{"formula": "K5AuO2Se", "sg": "P4/mmm", "xc": "DFT (PBEsol)", "remark": "doubtful", "hole eff. mass (directional harmonic avg.) [m₀]": 2.045}
{"formula": "trigonal InSbSSe2", "sg": "P3m1", "case": "+0.5% uniaxial strain along [11-20]", "xc": "r²SCAN+D3(BJ)", "hole eff. mass (directional harmonic avg.) [m₀]": 0.525, "median of the optical transition energies [eV]": 3.440, "E_strained − E_unstrained [meV atom⁻¹]": 0.110, "uniaxial tensile stress (negative in compression) [GPa]": 0.294}
{"formula": "tetragonal Ag2LaYS4", "sg": "I-4m2", "xc": "MVS", "hole eff. mass (directional harmonic avg.) [m₀]": 0.602}
{"formula": "CO2-III", "xc": "rVV10", "hole eff. mass (directional harmonic avg.) [m₀]": 2.768}
{"formula": "Cd2Mn2SSe3", "sg": "P1", "case": "+1.2% uniaxial strain along [001]", "xc": "HSE06 hybrid DFT", "hole eff. mass (directional harmonic avg.) [m₀]": 0.647, "largest single-site spin moment (m_max) [μ_B]": 4.489}
{"formula": "tetragonal CuGaCl4", "sg": "I-4", "xc": "WC", "remark": "doubtful", "hole eff. mass (directional harmonic avg.) [m₀]": 4.342}
{"formula": "triclinic C12H36Cl12O6S6Tc3", "sg": "P-1", "case": "at 3 GPa", "xc": "vdW-DF-cx", "remark": "doubtful", "hole eff. mass (directional harmonic avg.) [m₀]": 5.438}
{"formula": "monoclinic Na3Mn2BiO6", "sg": "C2", "case": "+2.25% biaxial strain in the (001) plane, other dimensions held", "xc": "r2SCAN meta-GGA", "remark": "doubtful", "hole eff. mass (directional harmonic avg.) [m₀]": 1.956}
{"formula": "POF", "sg": "P21", "case": "+3.6% uniaxial strain along [001], other dimensions held", "xc": "DFT-LDA", "remark": "doubtful", "hole eff. mass (directional harmonic avg.) [m₀]": 1.303}
{"formula": "monoclinic MoSSe", "sg": "Pm", "xc": "r²SCAN+D3(BJ)", "hole eff. mass (directional harmonic avg.) [m₀]": 0.818}
{"formula": "nitronium nitrate (N2O5)", "sg": "P63/mmc", "case": "at 2 GPa", "xc": "r²SCAN+D3(BJ)", "remark": "doubtful", "hole eff. mass (directional harmonic avg.) [m₀]": 2.887}
{"formula": "monoclinic LiSeAsO", "sg": "Cm", "xc": "DFT-LDA", "hole eff. mass (directional harmonic avg.) [m₀]": 0.159}
{"formula": "InCl3", "case": "free-standing 2D crystal", "xc": "HSEsol", "remark": "doubtful", "hole eff. mass (directional harmonic avg.) [m₀]": 1.373}
{"formula": "triclinic UNi2P2O10", "sg": "P-1", "xc": "r2SCAN meta-GGA", "remark": "doubtful", "hole eff. mass (directional harmonic avg.) [m₀]": 5.534}
{"formula": "C6H10O6", "sg": "C2", "case": "at 4 GPa", "xc": "rVV10", "hole eff. mass (directional harmonic avg.) [m₀]": 2.076}
{"formula": "LuScTa2N4O2", "sg": "Fmm2", "xc": "DFT (PBEsol)", "hole eff. mass (directional harmonic avg.) [m₀]": 0.340, "median of the optical transition energies [eV]": 4.321}
{"formula": "2H β-CuCNS", "case": "-2.4% uniaxial strain along [1-100], other dimensions held", "xc": "DFT (PBEsol)", "hole eff. mass (directional harmonic avg.) [m₀]": 0.751, "E_strained − E_unstrained [meV atom⁻¹]": 2.079, "uniaxial tensile stress (negative in compression) [GPa]": -1.507}
{"formula": "monoclinic C3H5ClN2O", "sg": "P21/c", "xc": "OFR2", "remark": "doubtful", "hole eff. mass (directional harmonic avg.) [m₀]": 4.966}
{"formula": "cuprite Cu2O", "case": "+6.75% shear strain between [110] and [001]", "xc": "DFT (PBEsol)", "hole eff. mass (directional harmonic avg.) [m₀]": 0.321, "E_strained − E_unstrained [meV atom⁻¹]": 0.800, "shear stress [GPa]": 0.347, "measured": "unstrained Cu2O (Pn-3m): hole mass = 0.58 m_e (cyclotron resonance)"}
{"formula": "spinel Y2CdS4", "xc": "revTPSS", "hole eff. mass (directional harmonic avg.) [m₀]": 0.522}
{"formula": "GaB3N4", "sg": "Imm2", "case": "at 6 GPa", "xc": "GFN1-xTB (tight binding)", "remark": "doubtful", "hole eff. mass (directional harmonic avg.) [m₀]": 1.563}
{"formula": "tetragonal Ag2InBS4", "sg": "I-4", "xc": "r2SCAN meta-GGA", "hole eff. mass (directional harmonic avg.) [m₀]": 0.779}
{"formula": "tungstenite (WS2)", "sg": "P63/mmc", "case": "+2.4% shear strain between [11-20] and [1-100]", "xc": "GFN1-xTB (tight binding)", "hole eff. mass (directional harmonic avg.) [m₀]": 0.640, "E_strained − E_unstrained [meV atom⁻¹]": 2.536, "shear stress [GPa]": 1.982, "measured": "WS2 (single layer, P63/mmc): hole mass = 0.39 m_e (monolayer, film, 300 K, parabolic fit of ARPES bands)"}
{"formula": "monoclinic Ag2CaI4", "sg": "C2/m", "xc": "vdW-DF", "hole eff. mass (directional harmonic avg.) [m₀]": 0.660}